{"formula": "tetragonal SrScSb", "sg": "No. 139", "xc": "hybrid DFT (HSE06)", "calculated bandgap [eV]": 0.00}
{"formula": "tetragonal Mo₃Ge", "sg": "No. 123", "xc": "optPBE-vdW", "V/N [Å^3/atom]": 15.6}
{"formula": "trigonal ScAl₅N₆", "sg": "No. 157", "case": "constrained to the GaAl₅N₆ lattice", "xc": "hybrid DFT (HSE06)", "calculated minimum direct band gap [eV]": 5.529}
{"formula": "triclinic ZnPSeS₂", "sg": "No. 2", "xc": "GW (G0W0 from r2SCAN)", "calculated bandgap [eV]": 3.16}
{"formula": "tetragonal InGaB₂N₄", "sg": "No. 121", "case": "at 1.5 gigapascals", "xc": "DFT (r2SCAN)", "a-axis length [Å]": 4.078, "length of lattice vector c [Å]": 8.821, "mass density [g cm⁻³]": 5.936, "average distance from each atom to its closest neighbor [Å]": 1.746, "shortest In nearest-neighbour distance [Å]": 2.062, "first-shell In bond distance (max.) [Å]": 2.062}
{"formula": "rhombohedral CdMg₂S₂Se", "sg": "No. 160", "xc": "hybrid DFT (HSE06)", "remark": "without LO-TO splitting", "maximum zone-center phonon frequency (no LO-TO splitting) [cm-1]": 342}
{"formula": "hexagonal boron nitride", "sg": "No. 187", "case": "+1.5% [0001] uniaxial strain", "xc": "r2SCAN+rVV10", "remark": "doubtful", "length of lattice vector c [Å]": 6.604, "experimental value": "unstrained BN (α-BN, graphite type, P-6m2): a = 2.504, c = 6.674 Å"}
{"formula": "tetragonal Ba₂SeH₂", "sg": "No. 139", "xc": "hybrid DFT (HSE06)", "remark": "doubtful", "directional harmonic mean hole mass ⟨1/mh*⟩⁻¹ [m_0]": 2.892}
{"formula": "V6AlZn", "sg": "Pm-3", "xc": "DFT-PBEsol", "mean density of states in a window of roughly ±0.2 eV centred on EF [states/eV per atom]": 1.834}
{"formula": "orthorhombic dimagnesium silicate", "sg": "No. 36", "case": "+2.4% equibiaxial strain in (001), other strain components zero", "xc": "rigid-ion Morse (force field)", "energy relative to the unstrained structure [meV/atom]": 12.12, "average in-plane stress (tensile positive) [GPa]": 7.882}
{"formula": "SrTe", "sg": "F-43m", "xc": "GW (G0W0 from r2SCAN)", "calculated minimum direct band gap [eV]": 4.431, "experimental value": "SrTe (Fm-3m): smallest direct gap 3.6 eV (optical spectroscopy)"}
{"formula": "tetragonal MgPt₂In", "sg": "No. 139", "case": "under biaxial strain of +1.5% in the (001) plane", "xc": "DFT-PBEsol", "V/N [Å^3/atom]": 16.5}
{"formula": "cubic ScRh₃", "sg": "No. 221", "xc": "DFT-PBEsol", "remark": "without LO-TO splitting", "maximum zone-center phonon frequency (no LO-TO splitting) [cm-1]": 248}
{"formula": "eta-AuSn₄", "sg": "No. 68", "case": "under biaxial strain of +1.6% in the (001) plane", "xc": "DFT (r2SCAN)", "mean density of states in a window of roughly ±0.2 eV centred on EF [states/eV per atom]": 0.437, "energy relative to the unstrained structure [meV/atom]": 3.912, "average in-plane stress (tensile positive) [GPa]": 1.353}
{"formula": "tetragonal FeIn", "sg": "No. 123", "xc": "AM05", "mean density of states in a window of roughly ±0.2 eV centred on EF [states/eV per atom]": 1.282, "⟨vF⟩ [10⁵ m/s]": 3.025, "spin polarisation in the vicinity of the Fermi level [%]": -70.75, "largest local spin magnetic moment μ_spin [μ_B]": 2.090}
{"formula": "orthorhombic Cs₂PdPt₂Se₄", "sg": "No. 69", "xc": "DFT (r2SCAN)", "remark": "doubtful", "εs": 9.5}
{"formula": "triclinic WMo₂", "sg": "No. 2", "case": "+3% equibiaxial strain in (010), other strain components zero", "xc": "optB88-vdW", "calculated bandgap [eV]": 0.00}
{"formula": "Ga8TeSe7", "sg": "P3m1", "case": "-1.5% uniaxial strain along [11-20]", "xc": "rVV10", "energy relative to the unstrained structure [meV/atom]": 1.441, "uniaxial normal stress (compression negative) [GPa]": -1.184}
{"formula": "orthorhombic Ti₆Mn₃TlIn₂", "sg": "No. 65", "xc": "DFT-PBEsol", "remark": "without LO-TO splitting", "maximum zone-center phonon frequency (no LO-TO splitting) [cm-1]": 304}
{"formula": "hexagonal Zr₃Ag₂AuAl₃", "sg": "No. 189", "xc": "DFT (r2SCAN)", "mean density of states in a window of roughly ±0.2 eV centred on EF [states/eV per atom]": 0.526}
{"formula": "Co5Ga", "sg": "Cmmm", "xc": "N12", "formation energy [eV per atom]": -0.12}
{"formula": "trigonal Ti₃AlCN", "sg": "No. 164", "xc": "WC", "remark": "doubtful: it includes the strain energy of another functional's geometry", "formation energy [eV per atom]": -1.15}
{"formula": "hexagonal Hf₄N₂AsTe", "sg": "No. 187", "xc": "DFT-PBEsol", "elastic tensor component C33 [GPa]": 311.6, "elastic tensor component C44 [GPa]": 119.9, "Poisson's ratio from the Hill-averaged bulk and shear moduli": 0.266, "speed of sound (longitudinal, polycrystalline) [km/s]": 4.948, "polycrystalline shear wave velocity [km/s]": 2.796, "Debye temperature ΘD from the average sound velocity [K]": 369.5}
{"formula": "hexagonal Ta₄Cr₃", "sg": "No. 191", "xc": "DFT-PBEsol", "elastic tensor component C33 [GPa]": 393.1, "elastic tensor component C44 [GPa]": 75.25, "Poisson's ratio from the Hill-averaged bulk and shear moduli": 0.340, "speed of sound (longitudinal, polycrystalline) [km/s]": 5.001, "polycrystalline shear wave velocity [km/s]": 2.462, "Debye temperature ΘD from the average sound velocity [K]": 333.2}